DFT results

Formula; Symmetry; System; Method; Remark; Result; observed
TaNbC; P3m1, #156; Sc at the Nb position (Sc_Nb) (site 1 of 3), 8.33% Sc substitution; PBEsol; -; "unit cell dimension a 3.105 Å; c 14.83 Å; ⟨d⟩ from the doped site to its 3 NNs 2.257 Å; volumetric strain based on volume per atom 0.401 %"; -
WMo2; -; (010) film, about 9 Å thick ({110} on the underlying cubic axes), with Ru for the outermost Mo; LDA; -; WF 5.09 eV; -
LuAl3O6; R3, #146; neutral vacancy on the Al sublattice (V_Al) (site 2 of 3), 40-atom supercell, elemental reference states; PBEsol; -; ΔE_f 11.36 eV; -
Rb2Hf2O5; P4/mmm, #123; Sr at the Rb position (Sr_Rb) (20-fold site), 1 in every 8 substituted; PBE; doubtful; "total magnetization of the cell 0.184 μB; highest spin moment of any atom 0.008 μB"; -
ordered TiSi0.5Ge0.5; P2/m, #10; neutral vacancy on the Ti sublattice (V_Ti), 24-atom supercell, elemental reference states; LDA; doubtful: it includes the strain energy of another functional's geometry; ΔE_f 2.27 eV; -
beta-Sn; I41/amd, #141; -; GFN1-xTB (tight binding); -; V/N 22.2 Å^3/atom; volume = 27.05 Å³/atom (diffraction)
ZrTi2N3; P-3m1, #164; (10-10) face, 5.3 Å thin film; PBEsol; -; surface energy per unit area 2.98 J m-2; -
Ba3SrNb2O9; P-3m1, #164; La at the Ba position (La_Ba) (12-fold site), 1 in every 6 substituted; WC; doubtful; "total magnetization of the cell 0.500 μB; highest spin moment of any atom 0.074 μB"; -
ordered CdSe0.25S0.75; P-43m, #215; -; PBE; -; V/N 27.0 Å^3/atom; -
Zn2SeTe; P3m1; (11-20) surface, 8.4 Å film; HSE06@PBE; -; electron affinity χ 3.30 eV; -
Fe9Co7; Pm-3m, #221; Ru at the Fe position (Ru_Fe) (next to 8 Fe), 5.56% Ru substitution; PBEsol; -; "unit cell dimension a 5.620 Å; ⟨d⟩ from the doped site to its 8 NNs 2.479 Å; volumetric strain based on volume per atom 0.983 %"; -
SrLaBi; I4/mmm; (100) surface, 4.9 Å film; PBE; -; WF 2.73 eV; -
ordered Mg0.5Zn0.5GeO3; R3, #146; Li at the Mg position (Li_Mg), 1 in every 4 substituted; BLYP; -; "theoretical max. energy gap near E_F 2.774 eV; theoretical ε(lowest unoccupied) − ε(highest occupied) 0.000 eV"; -
WGeSi; I4mm; -; r2SCAN; -; density of states within about 0.2 eV of the Fermi energy 0.109 states/eV per atom; -
FeRh; -; film with its surfaces parallel to the (110) planes, approximately 11 Å thick, with Mg on the outermost Fe sites; PBE; -; "near-E_F spin polarization -38.47 %; highest spin moment of any atom 3.205 μB"; -
TaTiAl8; P2/m, #10; -; LAK; -; density of states within about 0.4 eV of the Fermi energy 0.461 states/eV per atom; -